How well do first-principles methods describe PbBAsO5 (P31)?

Lattice constant c
- measured: 6.935 Å (single crystal, single-crystal X-ray diffraction)
- calculated, r2SCAN meta-GGA: 6.942 Å

Lattice constant a
- measured: 7.122 Å (single crystal, single-crystal X-ray diffraction)
- calculated, r2SCAN meta-GGA: 7.163 Å